First-principles data

## BaSrZn₂O₂S₂ (No. 38), (010) surface plane, 5.8 Å thick film
r²SCAN results
VBM depth below vacuum: 4.9 eV

## ilmenite-type NiTiO₃, (0001) surface plane, 18.1 Å thick film
GGA-PBEsol results
remark: not the ground state
highest spin magnetic moment among all atomic sites: 1.464 Bohr magnetons

## hexagonal perovskite RbNiCl₃
GGA-PBEsol results
remark: not the ground state
elastic modulus C44: 1.97 GPa
highest spin magnetic moment among all atomic sites: 1.411 Bohr magnetons
polycrystalline Poisson's ratio ν (Hill average): 0.348
expt.: ordered moment = 1.2 μB (for Ni, neutron diffraction)

## AlCu (R-3m), (11-20) surface, 4.1 Å film
DFT-LDA results
WF: 4.7 eV

## SnPb₂CGe₂ (No. 119)
GGA-PBEsol results
ΔH_f: 0.7 eV/atom

## monoclinic HfO2 (P21/c), (001) surface, 7.8 Å film
GGA-PBEsol results
average nearest-neighbor distance ⟨d_NN⟩: 1.980 Å
film thickness (nucleus to nucleus): 7.156 Å
separation of the closest pair of atoms: 1.960 Å

## LiAgTa₂Te₆ (No. 12)
GGA-PBEsol results
a-axis lattice constant: 15.27 Å
b-axis lattice constant: 3.658 Å
lattice parameter c: 8.840 Å
crystallographic density D_x: 8.359 g/cm³
average nearest-neighbor distance ⟨d_NN⟩: 2.777 Å
interaxial angle β in the conventional cell: 90.86 deg

## GaAlSb₂ (No. 156)
GGA-PBEsol results
mean atomic volume: 29 A^3/atom

## LuScPt₂Bi₂ (No. 160), (112̄0) surface plane, 9.3 Å thick film
GGA-PBE results
average nearest-neighbor distance ⟨d_NN⟩: 2.759 Å
film thickness (nucleus to nucleus): 7.595 Å
separation of the closest pair of atoms: 2.591 Å

## Sc2O3 (C2/m), (100) surface, 5.6 Å film
HSE results
electron affinity χ: 1.8 eV

## PdNiGeSi (No. 4), Cu at the Ni position, 1 out of 8
AM05 results
remark: doubtful: it includes the strain energy of another functional's geometry
substitution energy: 1.1 eV

## GeSi₅ (No. 2), As at the Ge position, 1 out of 4
GGA-PBEsol results
remark: doubtful: it includes the strain energy of another functional's geometry
substitution energy: 0.3 eV

## alpha-Fe, (111) surface plane, 9.7 Å thick film
GGA-PBEsol results
WF: 4.1 eV
expt.: work function = 4.81 eV ((111) face)

## TiMoSe₄ (No. 187)
DFT-LDA results
density of states within about 0.4 eV of the Fermi energy: 0.324 states/eV per atom

## W₂Se₃Te (No. 164), neutral Te vacancy defect, 36-atom simulation cell
vdW-DF-cx results
calculated max. energy gap near E_F: 0.525 eV
calculated HOMO-LUMO gap: 0.525 eV

## Cs2SiCl3F3 (Fmm2)
SevenNet-l3i5 (machine-learned potential) results
mean atomic volume: 27 A^3/atom